Simulation summary

Crystal  Space group  Case  measured  Method  Remark  V/N [Å3/atom]
Al1 Cu2 Mg2  Immm, no. 71  -  -  r²SCAN+SOC  -  16.2
Au1 Ca2 P1  Fm-3m, no. 225  -  -  DFT (LDA)  -  21.1
Al4 N3 P1  P-43m, no. 215  at 8 GPa  -  DFT (r2SCAN)  -  12.0
Se1 Te1 Ti1  P-3m1, no. 164  -  -  r²SCAN+rVV10  -  24.5
F6 Ni1 Pt1  R-3, no. 148  under biaxial strain of +0.75% in the (10-10) plane  unstrained F6 Ni1 Pt1 (R-3): volume 12.00 Å³/atom (diffraction)  SevenNet-0 (machine-learned potential)  -  13.0
TiSe₂ (titanium diselenide)  P6₃mc, no. 186  under biaxial strain of +0.8% in the (0001) plane  unstrained TiSe2 (P-3m1): volume 21.80 Å³/atom (diffraction)  rVV10  -  23.1
Ca1 Mn2 P2  P-3m1, no. 164  -  -  HSEsol  doubtful: it relaxed to a cell whose proportions differ from the given one's by over 8%  20.5
Al1 Au2 Mg1  P4/mmm, no. 123  -  -  DFT (r2SCAN)  -  16.6
Ba1 Cd4 N4 Sr1  C2/m, no. 12  -  -  GAM  -  18.8
Mg2 O3 Zn1  Immm, no. 71  -  -  DFT-PBEsol  -  9.5
Al2 Hf6 Pt1  P-62m, no. 189  -  -  hybrid DFT (HSE06)  -  20.3
Ga4Al2P3As3  P-4m2  +4.5% uniaxial strain along [100]  -  DFT-PBEsol  -  21.9
Ta6Te3S  Amm2  -1% uniaxial strain along [010]  -  r²SCAN+D3(BJ)  -  21.3
S4 Se4 Ta1 V3  P3m1, no. 156  -  -  r²SCAN+D3(BJ)  doubtful  19.4
Ge2 Nb1 Ti1 Zr2  P-4m2, no. 115  -  -  rev-vdW-DF2  -  18.4
Ru3 V1  P6₃/mmc, no. 194  -  -  MACE-MPA-0 (machine-learned potential)  -  13.9
Ge1 V5  Cmmm, no. 65  -  -  PET-OMat-S (machine-learned potential)  -  13.5
Ga4 Hf1 W1  F-43m, no. 216  -  -  DFT (r2SCAN)  -  15.6
Co2 Cs1 P2  I4/mmm, no. 139  under uniaxial strain of -1.6% in the [001] direction  -  hybrid DFT (HSE06)  -  19.0
C2 Cs1 K1 Pd1  P3m1, no. 156  -  -  DFT (r2SCAN)  -  27.0
MgCdZnSe3  Cm  -  -  DFT (r2SCAN)  -  25.8
Ga3 N1 P1 Sb1  P3m1, no. 156  at 8 GPa  -  DFT (r2SCAN)  -  18.2
Ge1 O4 Si1  Cc, no. 9  -  -  r²SCAN+D3(BJ)  -  15.0
Au1 Cl6 Cs1  R-3, no. 148  -  -  PET-MAD-S 1.6 (machine-learned potential)  -  29.6
As1 Au2 Ba1 Ca1 P1  C2/m, no. 12  -  -  PET-OMAD-S (machine-learned potential)  -  23.3
Ga5P2AsBi2  C2  -  -  hybrid DFT (HSE06)  -  24.9
In1 La1 O1 Se2  Aem2, no. 39  -  -  hybrid DFT (HSE06)  -  23.1
Ta3 W1  Cmcm, no. 63  -  -  MS-B86bl  -  17.2
SiC (silicon carbide)  Cmmm, no. 65  -  SiC (R3m): volume 10.36 Å³/atom (diffraction)  HSE06+D3(BJ)  -  14.1
Cl1 Ga1 S1  R3m, no. 160  -  -  vdW-DF3-opt1  -  22.9
Au2 Ga2 Sn1  P-3m1, no. 164  -  -  r²SCAN+rVV10  -  20.6
Al2 Eu1 Pd1 Zn1  Fmm2, no. 42  -  -  hybrid DFT (HSE06)  -  20.3